r2SCAN meta-GGA gives tetragonal Ag2 Te4 Zn1 Zr1 (I-4) (remark: without LO-TO splitting) a highest-frequency Γ mode without LO–TO splitting of 219 cm-1.
GGA-PBEsol predicts that TaAuAl (I4mm) (remark: without LO-TO splitting) has a highest-frequency Γ mode without LO–TO splitting of 316 cm-1.
PET-MAD-S 1.6 (machine-learned potential) gives HgInAlTe4 (I-4) (remark: without LO-TO splitting) a highest-frequency Γ mode without LO–TO splitting of 311 cm-1.
DFT-LDA gives rhombohedral Te (R-3) (at 1.5 GPa) (remark: without LO-TO splitting) a highest-frequency Γ mode without LO–TO splitting of 130 cm-1. Experimentally, Te (P3221) at ambient pressure has a highest zone-centre phonon of 142 cm⁻¹ (Raman).
r2SCAN+D3(BJ)-ATM predicts that monoclinic Ba2 Cl2 O2 Zn1 (C2/m) (remark: without LO-TO splitting) has a highest-frequency Γ mode without LO–TO splitting of 715 cm-1.
r2SCAN meta-GGA gives monoclinic Ag1 O3 Te1 (P21/m) (remark: without LO-TO splitting) a highest-frequency Γ mode without LO–TO splitting of 760 cm-1.
PET-OMat-S (machine-learned potential) predicts that TiNiCo5 (P4/mmm) (on the lattice of TiNiPt5) (remark: without LO-TO splitting) has a highest-frequency Γ mode without LO–TO splitting of 153 cm-1.
MACE-MPA-0 (machine-learned potential) gives K2CrO2 (P-3m1) (remark: without LO-TO splitting) a highest-frequency Γ mode without LO–TO splitting of 538 cm-1.
PET-OMAD-S (machine-learned potential) predicts that Ir (R-3m) (remark: without LO-TO splitting) has a highest-frequency Γ mode without LO–TO splitting of 183 cm-1.
HISS gives tetragonal Ag2 Cd1 I4 (I-42m) (remark: without LO-TO splitting) a highest-frequency Γ mode without LO–TO splitting of 144 cm-1.
SevenNet-l3i5 (machine-learned potential) predicts that cubic Hf1 Mg1 Pt1 Zn1 (F-43m) (at 15 GPa) (remark: without LO-TO splitting) has a highest-frequency Γ mode without LO–TO splitting of 326 cm-1.
GGA-PBEsol predicts that rhombohedral Br1 Cl2 K1 (R-3m) (+4.5% shear strain between [1-100] and [0001]) (remark: without LO-TO splitting) has a highest-frequency Γ mode without LO–TO splitting of 273 cm-1.
MACE-MPA-0 (machine-learned potential) predicts that rhombohedral As4 Ga7 Sb3 (R3m) (at 2 GPa) (remark: without LO-TO splitting) has a highest-frequency Γ mode without LO–TO splitting of 248 cm-1.
MACE-MPA-0 (machine-learned potential) gives tetragonal Ag1 Ga1 Zr4 (I422) (-0.8% uniaxial strain along [100]) (remark: without LO-TO splitting) a highest-frequency Γ mode without LO–TO splitting of 155 cm-1.
SevenNet-0 (machine-learned potential) gives cubic Au1 Cd1 Sn1 (F-43m) (on the lattice of AgAuSn) (remark: without LO-TO splitting) a highest-frequency Γ mode without LO–TO splitting of 107 cm-1.
MACE-MPA-0 (machine-learned potential) predicts that BaBiO2I (I4mm) (remark: without LO-TO splitting) has a highest-frequency Γ mode without LO–TO splitting of 407 cm-1.